Calculated properties

Compound  Space group  Case  Method  Result  lab value
UBi2O6  P-3m1  +3% biaxial strain in the (0001) plane  DFT-HSE06  calculated smallest direct gap 3.147 eV; hole mass (harmonic mean over directions) 1.731 m_e  -
C5H6N2O5  P-1  -  HSE06+D3  calculated band gap 3.73 eV  -
kesterite ZnCu2GeS4  -  under uniaxial strain of -3% in the [110] direction  DFT-HSE06  onset of strong absorption (10 per μm) 2.630 eV; reflectance at 589 nm 25.77 %; refractive index at 589 nm 3.055; extinction coefficient at 589 nm 0.137; refractive index at 193 nm 2.537; extinction coefficient at 193 nm 1.347  unstrained ZnCu2GeS4 (I-4): refractive index = 2.65 (at 886 nm, variable-angle spectroscopic ellipsometry)
MoSr3O6  P2_1/c  biaxially strained by +2% in the (100) plane  DFT-r2SCAN  lattice constant a 5.791 Å; lattice constant b 6.200 Å; lattice constant c 10.38 Å; density 5.009 g/cm³; mean distance to the nearest neighbour 2.097 Å; shortest distance from O to its first shell of neighbours 1.932 Å  -